DFT results

## NiIrMnNb (Pmm2, orthorhombic), ε_[100] = +1%, uniaxial
DFT-PBEsol results
average volume per atom: 14 Å³ per atom

## Sr2CaZr2O7 (I4mm), on the lattice of Sr2CaTi2O7
DFT (r2SCAN) results
theoretical E<sub>g</sub> (direct): 3.971 eV

## B2 RuTi
PET-OMat-S (machine-learned potential) results
remark: without LO-TO splitting
highest phonon wavenumber at q = 0 (without LO–TO splitting): 214 1/cm

## MnCuRbS<sub>2</sub> (I-4m2, tetragonal), (100) plane strained biaxially by +1%
vdW-DF-cx results
net spin moment: 0.0 μB/atom

## FeYBC (P4mm, tetragonal)
MACE-MPA-0 (machine-learned potential) results
remark: without LO-TO splitting
highest phonon wavenumber at q = 0 (without LO–TO splitting): 1067 1/cm

## hexagonal close-packed metallic lithium
optB88-vdW results
average volume per atom: 20 Å³ per atom
experiment: volume = 21.34 Å³/atom (78 K, diffraction)

## MnSmB<sub>4</sub> (Pbam, orthorhombic)
DFT-PBE results
a-axis length: 5.972 Å
lattice parameter b: 11.56 Å
lattice constant c: 3.467 Å
experiment: a = 5.981, b = 11.569, c = 3.474 Å (diffraction, on the paper's own axes)

## ferroelectric lithium metaniobate (R3c, rhombohedral), (11-20) plane strained biaxially by -3%
DFT-PBEsol results
ε<sub>zz</sub> (z normal to the (11-20) plane): 2.012 %

## Au<sub>2</sub>P<sub>3</sub> (C2/m, monoclinic)
DFT-PBEsol results
a-axis length: 5.852 Å
lattice parameter b: 14.53 Å
lattice constant c: 4.678 Å
ρ: 8.621 g/cm^3
mean nearest-neighbor separation: 2.262 Å
interaxial angle β in the conventional cell: 109.5 degrees
experiment: a = 5.863, b = 14.439, c = 4.674 Å (X-ray diffraction, on the paper's own axes)

## orthorhombic tridymite (silicon(IV) oxide) (C222<sub>1</sub>, orthorhombic)
DFT-PBE results
lowest zone-center optical phonon frequency (negative if imaginary): 46.88 1/cm
⟨ε<sub>∞</sub>⟩: 2.192
orientationally averaged refractive index in the long-wavelength limit: 1.481
experiment: SiO2 (amorphous): electronic permittivity = 2.25; SiO2 (amorphous, fused quartz): refractive index = 1.46 (visible)

## InBN<sub>2</sub> (P3m1, trigonal)
DFT (LDA) results
lowest zone-center optical phonon frequency (negative if imaginary): 187.8 1/cm

## ε-hafnium(II) hydride (I4/mmm, tetragonal)
DFT-PBEsol results
ρ: 11.84 g/cm^3
mean nearest-neighbor separation: 2.027 Å
a-axis length: 3.460 Å
lattice constant c: 4.229 Å
⟨d<sub>NN</sub>⟩ (Hf site, 8-fold coordination): 2.027 Å
experiment: density = 11.4 g/cm³, a = 3.461, c = 4.395 Å (diffraction)

## Al<sub>3</sub>CoPtIr (P4mm, tetragonal), ε_[100] = +1.6%, uniaxial
DFT (LDA) results
theoretical energy gap: 0.0 eV

## TiRbSSe (Pmm2, orthorhombic), lattice parameters set to KTiSSe values
DFT-PBE results
density of states within about 0.2 eV of the Fermi energy: 0.596 states/eV per atom
mean magnitude of the group velocity on the Fermi surface: 1.409 10⁵ m/s
spin polarisation of the electronic states near the Fermi level: 88.04 %
largest local magnetic moment (spin contribution): 1.160 Bohr magnetons

## trirutile magnesium ditantalate, at a pressure of 4 GPa
DFT-PBEsol results
ε<sub>s</sub>: 28
experiment: MgTa2O6 (P42/mnm) at ambient pressure: static permittivity = 28 (powder, microwave dielectric measurement)

## V<sub>3</sub>GeTe<sub>5</sub>Se (Fmm2, orthorhombic), shear strain of +3% between the [010] and [001] directions
DFT-PBE results
mean nearest-neighbor separation: 2.708 Å
minimum first-shell distance around Ge: 2.721 Å
longest Ge bond length in the first coordination shell: 3.030 Å

## face-centered cubic platinum
GFN1-xTB (tight binding) results
average volume per atom: 17 Å³ per atom
experiment: volume = 15.08 Å³/atom (diffraction)

## VMo<sub>3</sub>Se<sub>4</sub>Te<sub>4</sub> (Cm, monoclinic), ε_[100] = +0.5%, uniaxial
r2SCAN+rVV10 results
average volume per atom: 23 Å³ per atom

## AlSc3N4 (Pmmm)
DFT-PBEsol results
average volume per atom: 11 Å³ per atom

## ZrTi3Si4 (Pmm2)
DFT-PBE results
density of states within about 0.2 eV of the Fermi energy: 0.484 states/eV per atom

## Ba2CaWO6 (I4/m)
RPBE results
m<sub>e</sub>*: 0.87 m₀

## YLaGeI<sub>2</sub>, free-standing 2D crystal, isotropic in-plane strain of +1.5%
DFT-PBE results
remark: doubtful
CBM depth below vacuum: 4.5 eV

## β-strontium disilicide, (001) plane strained biaxially by +1.5%
revTPSS results
theoretical energy gap: 0.0 eV
experiment: unstrained SrSi2 (SrSi2 type, P4332): band gap = 0.04 eV (thermal gap from carrier density at 180-300 K, Hall carrier density)

## HfTiN2 (P4/mmm)
DFT (LDA) results
C13: 125.6 GPa
C33: 684.5 GPa
C44: 146.2 GPa
Poisson's ratio ν<sub>H</sub> in the Hill approximation: 0.244
longitudinal acoustic velocity (polycrystalline average): 7.381 km/s
transverse acoustic velocity v<sub>T</sub> in polycrystalline form: 4.296 km/s